As measured, La2CoPtO6 (P21/c) has an ordered moment of 2.8 μB (monoclinic double perovskite, for Co, 12 K, neutron powder diffraction). At the r²SCAN+rVV10 level, double perovskite La2CoPtO6 shows a largest spin moment on one atom of 2.550 μB.
According to r²SCAN+D4, As substituting for S (site 3 of 6) in MgCd2Zn3S6 (space group P3m1) (1 in 24) (remark: doubtful: it includes the strain energy of another functional's geometry) has a substitution energy of 2.63 eV.
At the DFT-HSE06 level, a neutral Ta vacancy in Ta2W9Mo (space group I4/mmm) (24-atom supercell) shows a density of states within about 0.4 eV of the Fermi level of 0.419 states/eV per atom.
According to HSE12s, the (001) facet of Ba2TaN3 (space group C2/c) (film thickness 6.6 Å) has a calculated band gap of 2.53 eV.
According to vdW-DF-C09, Ru2Co3Ni5 (space group P3m1) (remark: doubtful: it includes the strain energy of another functional's geometry) has a formation energy of 0.10 eV/atom.
At the TM level, the (110) facet of MoRh2Zn (space group P4/mmm) (film thickness 7.9 Å) (remark: doubtful: it includes the strain energy of another functional's geometry) shows a surface energy of 2.81 J/m2.
According to DFT-PBEsol, SrLaCu2As2 (space group P-3m1) has an elastic constant C33 of 110.9 GPa, an elastic constant C44 of 45.74 GPa, a Poisson's ratio (Hill average) of 0.235, a longitudinal speed of sound in a polycrystal of 4.704 km/s, a transverse speed of sound in a polycrystal of 2.768 km/s and an elastic Debye temperature of 330.1 K.
According to DFT-HSE06, S substituting for C in Si5C (space group P-4m2) (1 in 8) has a density of states within about 0.4 eV of the Fermi level of 0.106 states/eV per atom.
At the r²SCAN+rVV10 level, PtTeSeS3 (space group P-1) (remark: doubtful: the gap is so narrow that the bands may be inverted) shows a hole mass (harmonic mean over directions) of 0.679 m_e.
According to DFT-PBEsol, a P-on-Si substitution (site 2 of 2) in AuSiAs (space group P1) (substituted fraction x = 1/12) has a substitution energy of 0.19 eV.
According to DFT-r2SCAN, MnFe2CoNi2 (space group P4/mmm) has a density of states within about 0.2 eV of the Fermi level of 0.603 states/eV per atom, a spin polarisation near the Fermi level of -45.39 % and a largest spin moment on one atom of 3.386 μB.
At the DFT-r2SCAN level, a neutral Ge vacancy in Ag3GeS4 (space group Pmn21) (32-atom supercell) shows a mean outward shift of the defect site's first shell of neighbours of -0.665 Å and a largest shift of a host atom of 2.195 Å.